formula	symmetry	system	theory	result	experiment
cubic AlP	Pa-3	-	r2SCAN+D3(BJ)	Poisson's ratio νH in the Hill approximation 0.232; Vickers hardness (empirical model) 8.934 GPa; polycrystalline P-wave velocity 8.088 km/s; transverse wave speed cT in a polycrystalline solid 4.780 km/s; elastic Debye temperature θD 595.2 K	AlP (F-43m): Debye temperature 687 K (300 K); AlP (zincblende, F-43m): Knoop hardness 500 kgf/mm² (300 K)
GeSb	Fm-3m	-	PBEsol	Poisson's ratio νH in the Hill approximation 0.278; polycrystalline P-wave velocity 4.175 km/s; transverse wave speed cT in a polycrystalline solid 2.316 km/s; elastic Debye temperature θD 268.4 K	-
cubic CrNbN₂	Fd-3m	-	PBEsol	Poisson's ratio νH in the Hill approximation 0.326; polycrystalline P-wave velocity 7.811 km/s; transverse wave speed cT in a polycrystalline solid 3.973 km/s; elastic Debye temperature θD 626.1 K	-
cubic Cs₂TlGaF₆	Fm-3m	-	PBE+D3(BJ)	Poisson's ratio νH in the Hill approximation 0.336; polycrystalline P-wave velocity 3.164 km/s; transverse wave speed cT in a polycrystalline solid 1.573 km/s; elastic Debye temperature θD 194.2 K	-
antifluorite Mg₂Pb	-	using the Mg₂Sn cell parameters	r2SCAN	Poisson's ratio νH in the Hill approximation 0.222; polycrystalline P-wave velocity 4.105 km/s; transverse wave speed cT in a polycrystalline solid 2.455 km/s; elastic Debye temperature θD 273.6 K	unstrained Mg2Pb (Fm-3m): Poisson's ratio 0.21, Debye temperature 244 K (300 K)
cubic BaCl₂	Fm-3m	-	PBE	Poisson's ratio νH in the Hill approximation 0.324; polycrystalline P-wave velocity 3.615 km/s; transverse wave speed cT in a polycrystalline solid 1.846 km/s; elastic Debye temperature θD 190.6 K	-
cubic Sc₃SnC	Pm-3m	-	WC	Poisson's ratio νH in the Hill approximation 0.184; polycrystalline P-wave velocity 6.781 km/s; transverse wave speed cT in a polycrystalline solid 4.218 km/s; elastic Debye temperature θD 527.7 K	-
α-Sn	Fd-3m	-	PBEsol	Poisson's ratio νH in the Hill approximation 0.279; Vickers hardness (empirical model) 3.324 GPa; polycrystalline P-wave velocity 3.557 km/s; transverse wave speed cT in a polycrystalline solid 1.968 km/s; elastic Debye temperature θD 200.2 K	Debye temperature 210 K (gray); Sn (I41/amd): Poisson's ratio 0.33 (293 K, annealed), Vickers hardness 0.05 GPa, transverse speed of sound 1.67 km/s (polycrystal, 295 K); Sn (phase not stated): longitudinal speed of sound 3.32 km/s (bulk (plate) velocity)
B2 CuPd	-	-	SCAN	Poisson's ratio νH in the Hill approximation 0.364	-
cubic LaB₆	Pm-3m	using the YB₆ cell parameters	PBEsol	Poisson's ratio νH in the Hill approximation 0.218; polycrystalline P-wave velocity 8.969 km/s; transverse wave speed cT in a polycrystalline solid 5.386 km/s; elastic Debye temperature θD 832.2 K	unstrained LaB6 (Pm-3m): Poisson's ratio 0.2, Debye temperature 396 K
B3 BeS	-	-	PBE	Poisson's ratio νH in the Hill approximation 0.212; polycrystalline P-wave velocity 8.783 km/s; transverse wave speed cT in a polycrystalline solid 5.310 km/s; elastic Debye temperature θD 716.6 K	-
ScN	Fm-3m	on the lattice of TiN	PBEsol	Poisson's ratio νH in the Hill approximation 0.256; polycrystalline P-wave velocity 11.91 km/s; transverse wave speed cT in a polycrystalline solid 6.819 km/s; elastic Debye temperature θD 1073 K	unstrained ScN (Fm-3m): Debye temperature 721 K
3C-GaP	-	-	PBEsol	Poisson's ratio νH in the Hill approximation 0.240; Vickers hardness (empirical model) 8.036 GPa; polycrystalline P-wave velocity 6.113 km/s; transverse wave speed cT in a polycrystalline solid 3.576 km/s; elastic Debye temperature θD 434.3 K	Poisson's ratio 0.307 (zincblende), nanoindentation hardness 11 GPa (Berkovich tip), longitudinal speed of sound 6.32 km/s (298 K), transverse speed of sound 3.75 km/s, Debye temperature 435 K
cubic Ca₆AuSiN₂	Fm-3m	-	r2SCAN	Poisson's ratio νH in the Hill approximation 0.234; polycrystalline P-wave velocity 5.518 km/s; transverse wave speed cT in a polycrystalline solid 3.250 km/s; elastic Debye temperature θD 382.2 K	-
cubic Mg₂Si	-	-	r2SCAN	Poisson's ratio νH in the Hill approximation 0.161; polycrystalline P-wave velocity 7.961 km/s; transverse wave speed cT in a polycrystalline solid 5.060 km/s; elastic Debye temperature θD 598.4 K	Poisson's ratio 0.18, Debye temperature 398 K
L12 TiPd₃	-	-	optB88-vdW	Poisson's ratio νH in the Hill approximation 0.298; polycrystalline P-wave velocity 5.465 km/s; transverse wave speed cT in a polycrystalline solid 2.929 km/s; elastic Debye temperature θD 394.2 K	-
rock-salt InN	Fm-3m	on the lattice of ScN	LDA	Poisson's ratio νH in the Hill approximation 0.299; polycrystalline P-wave velocity 7.479 km/s; transverse wave speed cT in a polycrystalline solid 4.006 km/s; elastic Debye temperature θD 601.2 K	unstrained InN (wurtzite, P63mc): Debye temperature 660 K (calorimetric, calorimetry)
cubic BAs	F-43m	-	PBE+D3	Poisson's ratio νH in the Hill approximation 0.141; Vickers hardness (empirical model) 19.23 GPa; polycrystalline P-wave velocity 7.666 km/s; transverse wave speed cT in a polycrystalline solid 4.957 km/s; elastic Debye temperature θD 676.2 K	Poisson's ratio 0.22 (cubic), Knoop hardness 19 GPa, Debye temperature 800 K (zincblende)
rock salt ZnO	Fm-3m	-	PBE	Poisson's ratio νH in the Hill approximation 0.336; polycrystalline P-wave velocity 6.081 km/s; transverse wave speed cT in a polycrystalline solid 3.023 km/s; elastic Debye temperature θD 465.1 K	ZnO (hexagonal, P63mc): Poisson's ratio 0.358 (293 K, polycrystal average from single-crystal data); ZnO (wurtzite, P63mc): transverse speed of sound 2945 m/s, Debye temperature 416 K (extrapolated to 0 K); ZnO (zincite, P63mc): longitudinal speed of sound 6.4 km/s
cubic BiGaO₃	-	-	r2SCAN	Poisson's ratio νH in the Hill approximation 0.275; polycrystalline P-wave velocity 6.054 km/s; transverse wave speed cT in a polycrystalline solid 3.375 km/s; elastic Debye temperature θD 495.5 K	-
rock salt PbSe	-	-	LDA	Poisson's ratio νH in the Hill approximation 0.266; polycrystalline P-wave velocity 3.510 km/s; transverse wave speed cT in a polycrystalline solid 1.981 km/s; elastic Debye temperature θD 216.2 K	Poisson's ratio 0.291 (isotropic average of measured elastic constants), longitudinal speed of sound 3220 m/s (NaCl type), transverse speed of sound 1760 m/s (NaCl type), Debye temperature 138 K (200 K, calorimetric)
cubic BaZrO₃	-	-	PBE	Poisson's ratio νH in the Hill approximation 0.245; polycrystalline P-wave velocity 6.690 km/s; transverse wave speed cT in a polycrystalline solid 3.887 km/s; elastic Debye temperature θD 519.4 K	Poisson's ratio 0.31, Debye temperature 544 K (from elastic constants, ultrasonic pulse echo)
cubic BaHF	F-43m	-	LAK	Poisson's ratio νH in the Hill approximation 0.281; polycrystalline P-wave velocity 4.300 km/s; transverse wave speed cT in a polycrystalline solid 2.374 km/s; elastic Debye temperature θD 286.1 K	-
cubic ZnS₂	Pa-3	-	PBE	Poisson's ratio νH in the Hill approximation 0.294; polycrystalline P-wave velocity 5.372 km/s; transverse wave speed cT in a polycrystalline solid 2.903 km/s; elastic Debye temperature θD 368.2 K	-